First-principles data

| crystal | symmetry | case | method | remark | result | experiment |
|---|---|---|---|---|---|---|
| Pb$_7$S$_5$Se$_2$ | C2/m | ε$_{biax}$ = +1.5% in the (001) plane | PBEsol | - | strain-induced change in total energy 3.458 meV atom⁻¹; mean biaxial stress (tension positive) 1.374 GPa | - |
| TiPtGe | P4/nmm | - | r²SCAN | - | DOS within ~0.2 eV of E$_F$ 0.273 states/eV per atom | - |
| CoPtPd$_2$ | Pmmm | - | HSE06 | - | total magnetic moment per atom 0.80 Bohr magnetons per atom | - |
| CH$_8$N$_4$O$_4$Se | P$\bar{1}$ | - | MACE-MPA-0+D3(BJ) (machine-learned potential) | - | cell volume per atom 10.1 Å3/atom | - |
| CaCo$_2$Pb$_2$ | I4/mmm | - | PBEsol | - | elastic constant C$_{33}$ 117.0 GPa; elastic constant C$_{44}$ 21.41 GPa; Poisson's ratio (Voigt–Reuss–Hill average) 0.360; polycrystalline longitudinal sound velocity 3.391 km s⁻¹; polycrystalline shear wave velocity 1.584 km s⁻¹; Debye characteristic temperature from elastic data 193.4 K | - |
| MnNi$_2$In$_3$ | P4/mmm | pressure: 4.5 GPa | HSE06 | - | DOS within ~0.4 eV of E$_F$ 0.293 states/eV per atom; highest spin moment of any atom 4.294 μ_B | - |
| β-InSe | - | uniaxial strain ∥ [0001]: -2% | DD-r2SCANH | - | computed minimum vertical band gap 1.373 eV | unstrained InSe (P63/mmc): band gap 1.27 eV (300 K, optical absorption) |
| C$_{12}$H$_9$NOS$_2$ | P2$_1$/c | - | LDA | doubtful | conduction-band effective mass 3.82 m₀ | - |
| PtSSe | P6$_3$mc | - | HSE06 | - | computed energy band gap 0.98 eV | - |
| Mg4LaGa3 | P4/mmm | - | HSE06 | - | elastic constant C$_{33}$ 101.5 GPa; elastic constant C$_{44}$ 38.89 GPa; Poisson's ratio (Voigt–Reuss–Hill average) 0.214; polycrystalline longitudinal sound velocity 5.000 km s⁻¹; polycrystalline shear wave velocity 3.015 km s⁻¹; Debye characteristic temperature from elastic data 350.1 K | - |
| Ga$_8$Te$_5$Se$_3$ | Pm | ordering with Pm symmetry, 53% of pairs unlike | rev-vdW-DF2 | - | cell volume per atom 28.7 Å3/atom | - |
| LuY$_5$Bi$_6$ | C2/m | - | PBEsol | - | cell volume per atom 30.1 Å3/atom | - |